Task: estimate the r2SCAN+rVV10 result for C10H12AgN5O3 in #15.
Answer: computed direct gap E_g^dir 2.94 eV

Task: estimate the HSE06 result for Cs2 F12 Ga3 Na1 in #166.
Answer: computed direct gap E_g^dir 8.10 eV and computed E_g^SOC 8.02 eV

Q: What does HSE06 give for C17H20F2N4O3S in P1?
A: The computed direct gap E_g^dir is 4.32 eV and the computed E_g^SOC is 4.22 eV.

Q: What does HSE06 give for K2LiVCl6 in Fm-3m?
A: The computed direct gap E_g^dir is 2.99 eV.

Q: What does HSE06 give for ordered K0.25Na0.75AlGeO4 in #4?
A: The computed direct gap E_g^dir is 5.77 eV and the computed E_g^SOC is 5.77 eV.

Task: estimate the HSE06 result for Cl2 Co1 F2 Tl2 in #12.
Answer: computed direct gap E_g^dir 4.36 eV and computed E_g^SOC 4.19 eV

Q: What does r2SCAN+rVV10 give for Cs3 Cu2 I5 in #62?
A: The computed direct gap E_g^dir is 2.95 eV and the computed E_g^SOC is 2.86 eV.
Experimentally, it has an optical gap of 4.1 eV (300 K, lowest peak of the photoluminescence excitation spectrum) and a band gap of 3.8 eV (single crystal).

Q: What does HSE06 give for NiAl2O4 in P4122?
A: The computed direct gap E_g^dir is 5.61 eV.